compound, space group, system, theory, thermodynamic driving force for aqueous decomposition at pH 7 and a potential of 1.23 V [eV/atom], atomic fraction lost to dissolution or gas evolution at pH 7 and 1.23 V (excluding O and H) [%], "PBR based on oxygen-containing solid products (pH 7, 1.23 V)"
Ho₃SbO₃, #12, pH: 7, "a Pourbaix diagram (r²SCAN, with tabulated energies of ions and oxides)", 1.89, 50, 0.6
Mg₂In, #141, pH: 7, "a Pourbaix diagram (r²SCAN, with tabulated energies of ions and oxides)", 5.81, 67, 0.9
MgPdAl, #62, pH: 7, "a Pourbaix diagram (r²SCAN, with tabulated energies of ions and oxides)", 4.65, 33, 1.4
L21 Pd₂TiIn, -, pH: 7, "a Pourbaix diagram (r²SCAN, with tabulated energies of ions and oxides)", 3.25, 0.0, 2.2
LaSeBr, #62, pH: 7, "a Pourbaix diagram (r²SCAN+rVV10, with tabulated energies of ions and oxides)", 2.39, 100, 0.0
Ca₂In₃Al, #156, pH: 7, "a Pourbaix diagram (r²SCAN, with tabulated energies of ions and oxides)", 5.63, 33, 1.5
fluorite-type PtGa₂, -, pH: 7, "a Pourbaix diagram (r²SCAN, with tabulated energies of ions and oxides)", 3.13, 0.0, 1.6
Y3Pd2Pt4In3, I4/mmm, pH: 7, "a Pourbaix diagram (r²SCAN, with tabulated energies of ions and oxides)", 3.24, 8, 1.4
ScAlB₄, #191, pH: 7, "a Pourbaix diagram (r²SCAN, with tabulated energies of ions and oxides)", 6.94, 67, 1.4
Ba4AlSi3, C2/m, pH: 7, "a Pourbaix diagram (r²SCAN, with tabulated energies of ions and oxides)", 7.85, 75, 0.3
Li₁₈Cu₁₂P₁₃, #146, pH: 7, "a Pourbaix diagram (r²SCAN, with tabulated energies of ions and oxides)", 4.29, 72, 0.4